{"formula": "La(111) on C-ended Ti3AlC(001) (antiperovskite structure)", "xc": "r²SCAN+rVV10", "work of separation (WoS) [J m-2]": 2.39, "work of adhesion (capped at twice the metal surface energy) [J m-2]": 1.70, "wetting angle [degrees]": 0, "interface spacing [Å]": 2.31}
{"formula": "tetragonal Ta₂Se (001) deposited on trigonal SnSe₂ (0001)", "xc": "r²SCAN+rVV10 with HSE06 band edges", "remark": "this method failed a lab check: a barrier's change between two metals on one substrate", "electron barrier height [eV]": 0.181, "hole barrier height [eV]": 1.09}
{"formula": "interface between LaMg and a-HfSiO₄", "xc": "r²SCAN", "remark": "a learned potential made the glass; this method failed a lab check: effective work function on HfO₂", "eWF [eV]": 3.71}
{"formula": "tetragonal Sn (110)/tetragonal Ba₂SnO₄ (001) interface", "xc": "r²SCAN+rVV10", "closest atomic contact across the interface [Å]": 2.28, "interface dipole [eV]": 3.20}
{"formula": "Ga₀.₆₈₇₅Al₀.₃₁₂₅As–Al₀.₂₅Ga₀.₇₅As₀.₃₇₅P₀.₆₂₅ heterointerface, strained to GaAs (001)", "xc": "HSE06 + SOC", "electron barrier from Ga0.6875Al0.3125As into Al0.25Ga0.75As0.375P0.625 [eV]": -0.0815, "hole barrier from Ga0.6875Al0.3125As into Al0.25Ga0.75As0.375P0.625 [eV]": 0.140, "theoretical band gap of Ga0.6875Al0.3125As [eV]": 1.72, "theoretical band gap of Al₀.₂₅Ga₀.₇₅As₀.₃₇₅P₀.₆₂₅ [eV]": 1.78}
{"formula": "cubic CaS (100)/tetragonal SrS₂ (001) interface, coincidence cell 2", "xc": "r²SCAN+rVV10", "work of interfacial separation [J m-2]": 0.432, "closest atomic contact across the interface [Å]": 2.99, "interface dipole [eV]": -0.0208}
{"formula": "C2/c LaNbO4(010) on P2/c Lu2WO6(100)", "xc": "r²SCAN+rVV10 with HSE06 band edges", "hole barrier from LaNbO₄ into Lu₂WO₆ [eV]": 0.210, "electron barrier from Lu₂WO₆ into LaNbO₄ [eV]": 0.729}
{"formula": "CsCl-type ThTe (110)/rhombohedral CuAlO₂ (01-12) interface", "xc": "r²SCAN+rVV10", "closest atomic contact across the interface [Å]": 2.31, "interface dipole [eV]": -0.642}
{"formula": "orthorhombic GeSe (100)/cubic PbTe (100) interface", "xc": "r²SCAN+rVV10", "work of interfacial separation [J m-2]": 0.442, "closest atomic contact across the interface [Å]": 3.26, "interface dipole [eV]": 0.311}
{"formula": "tetragonal CoSn₂ (101) deposited on hexagonal AlN (11-20), coincidence cell 4", "xc": "r²SCAN+rVV10 with HSE06 band edges", "remark": "this method failed a lab check: a barrier's change between two metals on one substrate", "electron barrier height [eV]": 2.55, "hole barrier height [eV]": 3.09}
{"formula": "LaSi–AlGaAs₂ (110) interface", "xc": "r²SCAN with HSE06 band edges", "remark": "this method failed a lab check: a barrier's change between two contacts on one III–V crystal; this method failed a lab check: a barrier's change between two nitrides or other such compounds on Si or Ge", "electron barrier height [eV]": 0.960, "hole barrier height [eV]": 0.779}
{"formula": "CsCl-type NdZn (110) deposited on tetragonal SrMoO₄ (001)", "xc": "r²SCAN+rVV10 with HSE06 band edges", "remark": "this method failed a lab check: a barrier's change between two metals on one substrate; 4f levels left out", "electron barrier height [eV]": 0.464, "hole barrier height [eV]": 4.72}
{"formula": "zinc blende InAs", "case": "compare: elements", "xc": "RPBE", "V0 (RPBE) [Å3/atom]": 30.59, "E_form (GGA-RPBE) [eV/atom]": -0.231, "measured": "volume = 27.79 Å³/atom (diffraction), formation enthalpy = -58.6 kJ/mol (298 K)"}
{"formula": "fcc Au (100)/cubic SnTe (100) interface, coincidence cell 4", "xc": "r²SCAN+rVV10", "closest atomic contact across the interface [Å]": 2.68, "interface dipole [eV]": 0.819}
{"formula": "α-Al (100) deposited on pyrite-type RuTe₂ (100)", "xc": "r²SCAN+rVV10 with HSE06 band edges", "remark": "this method failed a lab check: a barrier's change between two metals on one substrate", "electron barrier height [eV]": -0.468, "hole barrier height [eV]": 1.17}
{"formula": "Cm B4C(010) on Fm-3m CeO2(111)", "xc": "r²SCAN+rVV10 with HSE06 band edges", "hole barrier from B₄C into CeO₂ [eV]": 1.58, "electron barrier from CeO₂ into B₄C [eV]": 1.89}